Computed values

MS2 gives Pt2B [P63/mmc] a length of lattice vector a of 2.892 Å and a unit cell dimension c of 10.331 Å.

DFT-PBEsol predicts that ZnCs2Ge3S8 [P21/c, monoclinic] (remark: it relaxed far from the starting structure) has a length of lattice vector a of 7.233 Å, a b-axis length of 16.845 Å, a unit cell dimension c of 15.108 Å and a lattice parameter β of 122.50 deg.

Experimentally, Nb5Ge3 (I4/mcm) has a = 10.146, c = 5.136 Å (W5Si3 type). B3LYP gives Nb5Ge3 [I4/mcm, tetragonal] a length of lattice vector a of 10.261 Å and a unit cell dimension c of 5.189 Å.

In experiments on ZrS3 (P21/m), a = 5.111, b = 3.618, c = 8.973 Å (powder XRD at room temperature, on the paper's own axes). vdW-DF3-opt2 predicts that ZrS3 [P21/m, monoclinic] has a length of lattice vector a of 5.120 Å, a b-axis length of 3.620 Å, a unit cell dimension c of 8.948 Å and a lattice parameter β of 97.14 deg.

As measured, MnBr2 (P-3m1) has a = 3.869 Å (CdI2 type). r2SCAN+rVV10 gives MnBr2 [P-3m1, trigonal] a length of lattice vector a of 3.831 Å and a unit cell dimension c of 6.246 Å.

Measurements on LuB2 (P6/mmm) find a = 3.246, c = 3.704 Å (hexagonal). r2SCAN0 predicts that AlB2-type LuB2 [P6/mmm] has a length of lattice vector a of 3.236 Å and a unit cell dimension c of 3.700 Å.

Experiment gives CdCs2Ge3Se8 (P212121) a = 7.705, b = 12.682, c = 17.821 Å (293 K, diffraction, on the paper's own axes). r2SCAN+D4 predicts that CdCs2Ge3Se8 [P212121, orthorhombic] has a length of lattice vector a of 7.754 Å, a b-axis length of 12.812 Å and a unit cell dimension c of 17.900 Å.

In experiments on OsTi (Pm-3m), a = 3.08 Å (diffraction). OFR2 predicts that B2 OsTi has a length of lattice vector a of 3.068 Å.